Calculated properties

formula; space group; case; method; remark; result; expt.
InGa₂AgSc₄; R3̄m, No. 166; external pressure of 4 GPa; PBEsol; -; calculated band-gap energy 0.0 eV; -
SrC₆; Pm3̄m, No. 221; -; PBEsol; -; enthalpy of formation 1.9 eV atom⁻¹; -
La₂Cs₂SSe₃; P3m1, No. 156; -; PBEsol; -; mean atomic volume 34 Å³/atom; -
AuPdSi₄; P4/mmm, No. 123; -; r²SCAN; -; enthalpy of formation 0.1 eV atom⁻¹; -
BiNb₂O₆; C2/m, No. 12; -; PBEsol; without LO-TO splitting; ω_max(Γ) 702 cm⁻¹; -
CdLaPS; R3̄m, No. 166; -; SevenNet-0 (machine-learned potential); -; "c44 26.63 GPa; Poisson's ratio (Hill) 0.355; longitudinal sound speed in the polycrystalline material 4.281 km s⁻¹; transverse acoustic velocity vT in polycrystalline form 2.029 km s⁻¹; Debye temperature (elastic) 232.6 K"; -
Ba2In7Sn; P-4m2; -; PET-OMat-S (machine-learned potential); -; incompressibility 34 GPa; -
YCrRh6; P4/mmm; -; LDA; -; average DOS within approximately ±0.2 eV of the Fermi level 0.851 states/eV per atom; -
2H delafossite CrCuO₂; -; under biaxial strain of +1.5% in the (0001) plane, other dimensions fixed; TM; -; maximum site-projected spin moment 2.833 Bohr magnetons; unstrained CrCuO2 (R-3m): ordered moment 2.8 μB (single crystal, for Cr, 5 K, neutron diffraction)
CsAuBr2; P4/nmm; -; HSE12s; -; mean atomic volume 36 Å³/atom; -
ScSb; Pm3̄m, No. 221; -; WC; -; enthalpy of formation -0.7 eV atom⁻¹; ScSb (Fm-3m): formation enthalpy -224 kJ/mol, or -1.161 eV/atom (298 K, direct synthesis calorimetry)
FeBr₄; I4̄2m, No. 121; -; r²SCAN+D3(BJ); -; "c13 11.43 GPa; c33 17.63 GPa; c44 3.63 GPa; maximum site-projected spin moment 3.540 Bohr magnetons; Poisson's ratio (Hill) 0.386"; -
SnZnSSe; P6₃mc, No. 186; -; r²SCAN+rVV10; -; "hole eff. mass (directional harmonic avg.) 0.577 m₀; median optical excitation energy 4.544 eV"; -
MgSc2SiO6; P-6m2; -; HSE06; -; calculated band-gap energy 3.7 eV; -
Cu₂AgNi₃Sb₂; R3m, No. 160; -; PBEsol; -; average DOS within approximately ±0.2 eV of the Fermi level 0.520 states/eV per atom; -
CuS₂; R3̄m, No. 166; -; LDA; -; mean atomic volume 15 Å³/atom; CuS2 (P21): volume 15.50 Å³/atom (293 K, diffraction)
C₁₄H₁₄N₄O₄; P1̄, No. 2; biaxially strained by +1.5% in the (100) plane; r²SCAN; doubtful; electron effective mass m* 4.69 m₀; -
WIr4Ag3; I4/mmm; -; r²SCAN+rVV10; -; mean atomic volume 15 Å³/atom; -
Al₂Pt₄MnMo; P4mm, No. 99; -; r²SCAN; -; magnetic moment per atom 0.0 μ_B/atom; -
Ti₂Hg₃Rb₂S₈; P1̄, No. 2; -; PET-MAD-S 1.6 (machine-learned potential); -; mean atomic volume 28 Å³/atom; -
Ga₄AlNP₄; R3m, No. 160; under biaxial strain of -4.5% in the (0001) plane, other dimensions fixed; HISS; -; calculated band-gap energy 1.3 eV; -
Co₂B₃; P6₃/mmc, No. 194; -; r²SCAN; -; incompressibility 276 GPa; -
MoNi2Cu; P4/mmm; -; r²SCAN; -; "ρ 9.609 g/cm^3; avg. NN distance rNN 2.515 Å; a 2.615 Å; cell parameter along the c axis 6.999 Å; Cu-site bond length averaged over the 12 nearest neighbours 2.527 Å"; -
ScLa₄SbSe₂; P2/m, No. 10; -; PBEsol; -; Debye temperature (elastic) 198.5 K; -